Calculated properties

r2SCAN meta-GGA gives tetragonal Ba$_2$O$_6$SnTi (space group P4mm, tetragonal) a calculated bandgap energy of 3.08 eV.
r2SCAN+rVV10 gives rhombohedral Al$_2$As$_2$Sr (space group R$\bar{3}$m, rhombohedral) a net magnetization of 0.00 μB/atom.
rev-vdW-DF2 predicts that trigonal PoSb$_2$Te$_2$ (space group P$\bar{3}$m1, trigonal) has a net magnetization of 0.00 μB/atom.
isotropic Eliashberg theory in r2SCAN predicts that cubic AlCuLi$_2$ (space group F$\bar{4}$3m, cubic) has an isotropic Eliashberg T$_c$ (r2SCAN) of 0.2 K.
r2SCAN meta-GGA gives cubic Ba$_2$LiNpO$_6$ (space group Fm$\bar{3}$m, cubic) a density of 6.96 g cm⁻³, an energy relative to the most stable decomposition products of -18 meV/atom and a crystal binding energy relative to isolated atoms of 5.65 eV per atom.
r2SCAN meta-GGA gives tetragonal CdF$_4$K$_2$ (space group I4/mmm, tetragonal) a high-frequency dielectric constant ε$_∞$ (r2SCAN) of 2.06.
HSE06 hybrid DFT predicts that rhombohedral thallium antimony telluride (space group R$\bar{3}$m, rhombohedral) has a calculated direct band gap of 0.32 eV.
DFT (PBEsol) gives trigonal Be$_7$LiOs$_2$Si$_2$ (space group P3m1, trigonal) a net magnetization of 0.00 μB/atom.
r2SCAN meta-GGA predicts that SrPt2P (space group P6222) has a mean atomic volume of 19.9 Å³/atom.
at 0 K, r2SCAN+rVV10 predicts that tetragonal AgGeInSe$_4$ (space group I$\bar{4}$, tetragonal) has a largest clamped electro-optic coefficient of 6.61 pm/V, a maximum clamped electro-optic figure of merit n³r of 125.7 pm/V and a n³r^S/ε in the optimum orientation (ε ∥ applied field) of 12.54 pm/V.
r2SCAN meta-GGA gives breyite (calcium metasilicate) (space group P$\bar{1}$, triclinic) a density of 3.08 g cm⁻³, an energy relative to the most stable decomposition products of 14 meV/atom and a crystal binding energy relative to isolated atoms of 6.32 eV per atom. In the lab, it shows a density of 2.9 g/cm³ (wollastonite (β)).
r2SCAN meta-GGA gives orthorhombic O$_5$TeTlV (space group Pna2$_1$, orthorhombic) a high-frequency dielectric constant ε$_∞$ (r2SCAN) of 5.05.
r2SCAN+rVV10 gives TaNbO2Cl4 (space group P-1) (remark: without LO-TO splitting) a highest optical phonon frequency at Γ of 946 cm⁻¹.
r2SCAN+rVV10 predicts that hexagonal BiPtSr (space group P$\bar{6}$m2, hexagonal) has a solar-weighted absorptance of a planar surface of 51 % and an average 400–700 nm optical absorption per particle volume for a small spherical nanoparticle in water of 14.8 μm² per μm³.
r2SCAN+rVV10 gives orthorhombic Cl$_3$H$_4$NSn (space group Pnma, orthorhombic) a calculated bandgap energy of 3.40 eV.
Boltzmann equation in PET-OMAD, on a structure that the potential relaxed and DFT didn't gives orthorhombic BaO$_2$Pt (space group Cmcm, orthorhombic) (temperature: 300) a direction-averaged lattice thermal conductivity at 300 K from the phonon BTE with a machine-learning interatomic potential of 4.64 W/m·K, a lattice contribution to the thermal conductivity at 300 K, maximum over all directions (Boltzmann transport, machine-learnt potential) of 8.27 W/m·K, a lattice contribution to the thermal conductivity at 300 K, minimized over direction (Boltzmann equation, ML interatomic potential) of 2.09 W/m·K, a max/min LTC anisotropy at 300 K (MLIP-BTE) of 3.95, an isotopically pure mean κ$_L$ at 300 K (MLIP, BTE) of 4.67 W/m·K and a mean ratio of phonon linewidth to phonon frequency at 300 K from the Boltzmann equation with MLIP force constants of 3.0 %.
r2SCAN meta-GGA gives cubic O$_6$SbSr$_2$Y (space group Fm$\bar{3}$m, cubic) a density of 5.58 g cm⁻³, an energy relative to the most stable decomposition products of 48 meV/atom and a crystal binding energy relative to isolated atoms of 5.63 eV per atom.
r2SCAN meta-GGA predicts that Ca5AuGa2 (space group I4/mcm) has a formation enthalpy of -0.50 eV per atom.
r2SCAN meta-GGA gives ThCr2Si2-type Co$_2$P$_2$Sm a density of 7.69 g cm⁻³, an energy relative to the most stable decomposition products of -16 meV/atom and a DOS(E$_F$) of 0.33 per eV per atom.
r2SCAN+rVV10 predicts that CaSiH6 (space group F-43m) has a formation enthalpy of -0.23 eV per atom.
DD-r2SCANH with spin-orbit coupling gives tetragonal strontium squarate (space group P4/m, tetragonal) a calculated bandgap energy of 4.89 eV.
r2SCAN meta-GGA gives NiAs-type zirconium monotelluride a mean atomic volume of 24.1 Å³/atom. Experiment gives it a volume of 22.75 Å³/atom (diffraction).
r2SCAN meta-GGA gives full-Heusler AlCo$_2$Mn a net magnetization of 1.03 μB/atom. Measurements on it find a net moment of 1 μB/atom (at 4.2 K, by magnetometry, on a polycrystal).
r2SCAN meta-GGA gives TlNdS2 (space group Fd-3m) a formation enthalpy of -1.66 eV per atom.